Simulation summary

Compound & Symmetry & System & Theory & Remark & Mean atomic volume [A^3/atom] & lab value \\
\hline
CuSiPS & R3m & - & GGA-PBEsol & - & 17 & - \\
Sr$_2$PtIn$_3$Ga$_4$ & P$\bar{4}$m2 & - & PET-OMat-S (machine-learned potential) & - & 24 & - \\
FeRh$_2$Al & P4/mmm & spins parallel & GGA-PBEsol & - & 13 & - \\
ordered YTa$_{0.5}$Nb$_{0.5}$O$_4$ & P$\bar{1}$ & - & GGA-PBEsol & - & 12 & - \\
Ga$_4$Al$_3$Sb$_3$As$_4$ & Imm2 & - & SevenNet-0 (machine-learned potential) & - & 26 & - \\
Ag$_4$PbBi & F$\bar{4}$3m & - & DFT-LDA & - & 20 & - \\
SrRuFeO$_6$ & P312 & - & r²SCAN & - & 13 & - \\
PbH$_3$Br & Cmc2$_1$ & at 2.5 GPa & DFT-LDA & - & 15 & - \\
YAuO$_2$ & P6$_3$/mmc & - & CHGNet 0.3.0+D3(BJ) (machine-learned potential) & - & 16 & - \\
cubic barium disilicide & - & +1.2% biaxial strain in the (001) plane & PET-OMat-S (machine-learned potential) & - & 26 & unstrained BaSi2 (P-3m1): volume 25.20 Å³/atom (diffraction) \\
Nb$_2$V$_3$Mo & R$\bar{3}$m & -1% biaxial strain in the (0001) plane & mBEEF & - & 15 & - \\
Zr$_2$Si (dizirconium silicide) & I4/mcm & - & MACE-MPA-0 (machine-learned potential) & - & 19 & volume 19.29 Å³/atom (diffraction) \\
Ag$_3$Pd$_2$Sn & C2 & - & GGA-PBEsol & - & 17 & - \\
Ta$_3$W$_3$Ti$_2$ & Immm & at 4 GPa & PET-OMAD-S (machine-learned potential) & - & 16 & - \\
Ni$_5$Al$_6$ & Immm & +1% biaxial strain in the (001) plane & EAM (force field) & - & 12 & - \\
Ta$_3$VMn$_4$Co$_8$ & Pm$\bar{3}$m & +1.5% biaxial strain in the (111) plane & CHGNet 0.3.0 (machine-learned potential) & - & 13 & - \\
Fe$_2$Si (diiron silicide) & P$\bar{3}$m1 & - & MACE-MPA-0 (machine-learned potential) & - & 11 & - \\
MoReGaC & P-3m1 & - & r²SCAN & - & 13 & - \\
AuAg$_2$Sn$_4$ & C2/m & -1.5% biaxial strain in the (001) plane & r²SCAN & - & 23 & - \\
AlHf$_2$NbO$_8$ & I$\bar{4}$m2 & - & r²SCAN & - & 12 & - \\
AlGaNAs & Pmm2 & Pmm2 order with 22% unlike pairs & PET-OMAD-S (machine-learned potential) & - & 16 & - \\
HfTa$_2$Fe$_3$ & P4/mmm & - & GGA-PBEsol & - & 14 & - \\
ordered Sn$_{0.5}$Ge$_{0.5}$ & Amm2 & -0.5% uniaxial strain along [100] & GFN1-xTB (tight binding) & - & 20 & - \\
PbSrBiSbO$_6$ & F$\bar{4}$3m & - & MACE-MPA-0 (machine-learned potential) & - & 16 & - \\
Ru$_3$PtAl$_4$ & Pmmm & - & r²SCAN & - & 13 & - \\
C$_{14}$H$_{24}$N$_2$NiO$_{15}$P$_4$ & C2/c & at 0.5 GPa & r2SCAN+rVV10 & - & 9 & C14H24N2NiO15P4 (C2/c) at ambient pressure: volume 9.56 Å³/atom (293 K, diffraction) \\
ordered Cd$_{0.5}$Zn$_{0.5}$S & Pna2$_1$ & - & PET-MAD-S 1.6 (machine-learned potential) & - & 22 & - \\
Rb$_2$FeSe$_2$O$_6$ & R$\bar{3}$m & - & GGA-PBEsol & - & 16 & - \\
Hf$_2$InTe$_4$ & P2/m & +3% uniaxial strain along [010] & SevenNet-l3i5 (machine-learned potential) & - & 35 & - \\
C3H3N7O3 & P-1 & +0.8% biaxial strain in the (100) plane & PET-MAD-S 1.6+D3(BJ) (machine-learned potential) & - & 11 & unstrained C3H3N7O3 (P-1): volume 10.86 Å³/atom (150 K, diffraction) \\
ZrN (zirconium nitride) & P$\bar{6}$2m & - & MS0 & - & 13 & ZrN (Fm-3m): volume 11.99 Å³/atom (diffraction) \\
NiAg2CuO4 & P2/m & - & GGA-PBEsol & doubtful & 11 & - \\